DFT results

When YNbO4 (C2/c) is measured, a = 7.645, b = 10.999, c = 5.317 Å (structure refinement by Weitzel & Schröcke, on the paper's own axes) and the density is 5.57 g/cm³ (β-fergusonite, calculated from cell). Calculations on monoclinic YNbO₄ with PBEsol yield a cell length a of 6.998 Å, a b lattice parameter of 10.91 Å, a c of 5.057 Å, a crystal density of 5.632 g/cm3, a mean nearest-neighbour (NN) spacing of 1.951 Å and a β (conventional cell) of 131.3 °.